- rutile-type manganese(II) fluoride: PBEsol static permittivity 9.3
- beryllium (P6₃/mmc): revTPSS (remark: without LO-TO splitting) top optical phonon 712 cm⁻¹
- half-Heusler hafnium nickel tin (F4̄3m): rev-vdW-DF2 volume 18.7 Å³ per atom [observed: volume = 18.76 Å³/atom (diffraction)]
- perovskite cesium calcium chloride: PBE0 energy of formation -2.46 eV per atom
- C15 CePt₂: revPBE+D3 energy of formation -0.91 eV per atom
- ZrSi2 (Cmcm): SCAN energy of formation -0.64 eV per atom [observed: formation enthalpy = -151.1 kJ/mol (orthorhombic)]
- osmium sesquisilicide (Pbcn): revPBE+D3 energy of formation -0.57 eV per atom [observed: formation enthalpy = -49.5 kcal/mol (298 K)]
- Na1 O3 Os1 (Pnma): rev-vdW-DF2 energy of formation -1.39 eV per atom
- stibnite antimony trisulfide (Pnma), structure from r2SCAN with the rVV10 vdW correction: G0W0@HSE06 computed least direct gap 2.18 eV [observed: smallest direct gap = 1.72 eV (single crystal, optical absorption)]
- natisite-type Li₂TiGeO₅: r2SCAN0 (remark: of the electrons alone, at long wavelengths) refractive index 1.79, birefringence 0.0490
- As1 Na1 S2 (P2₁/c): PBE energy of formation -0.61 eV per atom
- calcium magnesium metasilicate diopside: B3LYP electronic permittivity 2.74